Calculations on Ca2NBr (space group R-3m) with LDA yield a mean atomic volume of 19 Å³ per atom. With LDA, we obtain for Mo2S2SeTe (space group P3m1) a mean atomic volume of 19 Å³ per atom. With MACE-MPA-0 (machine-learned potential), we obtain for ErZn5 (space group P6/mmm) a mean atomic volume of 17 Å³ per atom. As measured, it has a volume of 17.54 Å³/atom (diffraction). Calculations on Al5Mg2 (space group I4/mmm) (ε_[110] = +2.4%, uniaxial) with MEAM (force field) yield a mean atomic volume of 18 Å³ per atom. With PBE, we obtain for AlGaP2 (space group R3m) a mean atomic volume of 21 Å³ per atom. With PET-OMat-S (machine-learned potential), we obtain for AlAs2GaIn2P2 (space group P1) a mean atomic volume of 25 Å³ per atom. Calculations on AsBrCu2 (space group P3m1) (ε_[11-20] = -1.5%, uniaxial) with PBE+D3(BJ) yield a mean atomic volume of 20 Å³ per atom. With PET-OMAD-S (machine-learned potential), we obtain for L12 AuPd3 ((110) biaxial strain, ε = +1%) a mean atomic volume of 15 Å³ per atom.